1. InGa$_{3}$P$_{3}$Sb (P3m1, #156), at 1 GPa: DFT-r2SCAN unit-cell parameter a 4.026 Å, cell length c 13.31 Å, density 4.786 g/cc, average nearest-neighbour interatomic distance 2.418 Å, shortest In–neighbor distance in the first coordination shell 2.505 Å, d$_{max}$ from In to its first coordination shell 2.550 Å
2. ZnGa$_{2}$SnN$_{4}$ (Pmm2, #25): DFT-r2SCAN unit-cell parameter a 3.285 Å, b 6.556 Å, cell length c 4.643 Å, density 6.303 g/cc, average nearest-neighbour interatomic distance 1.967 Å
3. BaAu$_{2}$P$_{4}$ (Fddd, #70), -1% biaxial strain in the (010) plane: DFT-HSE06 unit-cell parameter a 6.338 Å, b 9.220 Å, cell length c 22.26 Å, density 6.691 g/cc, average nearest-neighbour interatomic distance 2.414 Å, shortest Au–neighbor distance in the first coordination shell 2.359 Å; vs lab value: BaAu2P4 (Fddd): a = 6.517, b = 8.867, c = 21.844 Å (293 K, diffraction, on the paper's own axes)
4. K$_{4}$IBrCl$_{2}$F$_{4}$ (Amm2, #38), -1.5% biaxial strain in the (001) plane: DFT-r2SCAN unit-cell parameter a 5.328 Å, b 5.330 Å, density 2.963 g/cc, average nearest-neighbour interatomic distance 2.441 Å, shortest Cl–neighbor distance in the first coordination shell 2.223 Å
5. wurtz-stannite Ag$_{2}$CdSiS$_{4}$: DFT-HSE06 unit-cell parameter a 7.696 Å, b 7.078 Å, cell length c 6.613 Å, density 4.467 g/cc, average nearest-neighbour interatomic distance 2.286 Å, shortest Si–neighbor distance in the first coordination shell 2.127 Å; vs lab value: a = 7.957 Å (single crystal, 294 K, single-crystal X-ray diffraction, on the paper's own axes)
6. BaSrMo$_{2}$O$_{8}$ (I$\bar{4}$m2, #119): DFT-r2SCAN unit-cell parameter a 7.859 Å, cell length c 6.987 Å, density 4.193 g/cc, average nearest-neighbour interatomic distance 1.911 Å, mean nearest-neighbour (NN) distance of molybdenum for a coordination number of 4 1.769 Å
7. BaYCuSe$_{3}$ (Cmcm, #63), -1% biaxial strain in the (001) plane: DFT-r2SCAN unit-cell parameter a 4.127 Å, b 13.88 Å, cell length c 10.70 Å, density 5.704 g/cc, average nearest-neighbour interatomic distance 2.654 Å, shortest Se–neighbor distance in the first coordination shell 2.454 Å
8. Ag2CO3 (P21/m), at 12 GPa: DFT-r2SCAN unit-cell parameter a 2.920 Å, b 9.407 Å, cell length c 4.738 Å, density 7.047 g/cc, average nearest-neighbour interatomic distance 1.595 Å, shortest O–neighbor distance in the first coordination shell 1.278 Å; vs lab value: Ag2CO3 (P21/m): a = 4.852, b = 9.549, c = 3.254 Å (295 K, synchrotron X-ray powder diffraction, on the paper's own axes); Ag2CO3 (monoclinic, P21/m) at ambient pressure: density 6.077 g/cm³ (293 K)
9. CsHF (C2/m, #12), +0.75% uniaxial strain along [100]: DFT-PBEsol unit-cell parameter a 5.878 Å, b 5.822 Å, cell length c 8.539 Å, density 3.689 g/cc, average nearest-neighbour interatomic distance 1.984 Å, shortest H–neighbor distance in the first coordination shell 0.773 Å
10. GaAl$_{4}$PAs$_{4}$ (Imm2, #44), at 1.5 GPa: DFT-r2SCAN unit-cell parameter a 3.962 Å, b 19.80 Å, cell length c 5.595 Å, density 3.846 g/cc, average nearest-neighbour interatomic distance 2.408 Å, shortest Ga–neighbor distance in the first coordination shell 2.386 Å
11. chalcopyrite CuBSe$_{2}$ (I$\bar{4}$2d, #122), -3% uniaxial strain along [001]: DFT-r2SCAN unit-cell parameter a 5.346 Å, cell length c 9.380 Å, density 5.755 g/cc, average nearest-neighbour interatomic distance 2.157 Å, shortest Cu–neighbor distance in the first coordination shell 2.387 Å, d$_{max}$ from Cu to its first coordination shell 2.387 Å
12. Ti$_{3}$VC$_{2}$N$_{2}$ (P4mm, #99): DFT-r2SCAN unit-cell parameter a 2.991 Å, cell length c 8.508 Å, density 5.380 g/cc, average nearest-neighbour interatomic distance 2.080 Å
13. AuAgCu (Imm2, #44): DFT-r2SCAN (remark: doubtful: two programs disagree under PBEsol) unit-cell parameter a 2.874 Å
14. FeHfSb$_{2}$ (P$\bar{3}$m1, #164): DFT-r2SCAN unit-cell parameter a 4.106 Å, cell length c 5.640 Å, density 9.634 g/cc, average nearest-neighbour interatomic distance 2.672 Å, mean nearest-neighbour (NN) distance of iron for a coordination number of 6 2.623 Å
15. chalcopyrite-type CuPN$_{2}$: DFT-r2SCAN unit-cell parameter a 4.460 Å, cell length c 7.671 Å, density 5.334 g/cc, average nearest-neighbour interatomic distance 1.757 Å, shortest P–neighbor distance in the first coordination shell 1.643 Å, d$_{max}$ from P to its first coordination shell 1.643 Å; vs lab value: a = 4.503, c = 7.616 Å (powder X-ray diffraction)
16. Cs$_{2}$ClBr (P4/mmm, #123): DFT-HSE06 unit-cell parameter a 5.096 Å, cell length c 7.208 Å, density 3.381 g/cc, average nearest-neighbour interatomic distance 3.604 Å
17. layered perovskite Sr$_{2}$Nb$_{2}$O$_{7}$ (Cmc2$_{1}$, #36): DFT-HSE06 unit-cell parameter a 3.941 Å, b 27.03 Å, cell length c 5.727 Å, density 5.150 g/cc, average nearest-neighbour interatomic distance 2.003 Å; vs lab value: a = 3.933, b = 26.726, c = 5.683 Å (diffraction, on the paper's own axes), density 5.1 g/cm³ (X-ray density)
18. Pt5Ge (P-1): DFT-r2SCAN unit-cell parameter a 4.093 Å, b 4.885 Å, cell length c 5.584 Å, density 18.89 g/cc, average nearest-neighbour interatomic distance 2.563 Å, mean nearest-neighbour (NN) distance of germanium for a coordination number of 12 2.778 Å
19. gamma-InSe (R3m, #160): r2SCAN+D3(BJ) unit-cell parameter a 4.023 Å, cell length c 25.31 Å, density 5.442 g/cc, average nearest-neighbour interatomic distance 2.645 Å, shortest In–neighbor distance in the first coordination shell 2.644 Å, d$_{max}$ from In to its first coordination shell 2.787 Å; vs lab value: a = 4.002, c = 24.961 Å (γ, single crystal), density 5.59 g/cm³ (rhombohedral)
20. CaRhSn (P4/nmm): DFT-r2SCAN unit-cell parameter a 4.445 Å, cell length c 7.050 Å, density 6.240 g/cc, average nearest-neighbour interatomic distance 2.818 Å, mean nearest-neighbour (NN) distance of calcium for a coordination number of 8 3.165 Å
21. Li$_{3}$ClI$_{2}$ (Imm2, #44): DFT-r2SCAN unit-cell parameter a 4.340 Å, b 13.07 Å, cell length c 5.991 Å, density 3.031 g/cc, average nearest-neighbour interatomic distance 2.515 Å, mean nearest-neighbour (NN) distance of iodine for a coordination number of 4 2.766 Å
22. LiBaSb (P4/nmm): DFT-r2SCAN unit-cell parameter a 4.968 Å, cell length c 7.593 Å, density 4.715 g/cc, average nearest-neighbour interatomic distance 3.110 Å
23. RuRh (Pmma, #51): DFT-r2SCAN unit-cell parameter a 4.289 Å, b 2.700 Å, cell length c 4.695 Å, density 12.46 g/cc, average nearest-neighbour interatomic distance 2.637 Å
24. γ-Si3N4 (Fd-3m), +3% uniaxial strain along [111]: DFT-r2SCAN unit-cell parameter a 7.798 Å, density 3.933 g/cc, average nearest-neighbour interatomic distance 1.816 Å, shortest N–neighbor distance in the first coordination shell 1.778 Å, d$_{max}$ from N to its first coordination shell 1.894 Å, average transverse strain -0.232 %; vs lab value: unstrained Si3N4 (γ (cubic spinel), Fd-3m): density 4.012 g/cm³ (polycrystal); unstrained Si3N4 (γ, spinel, Fd-3m): a = 7.738 Å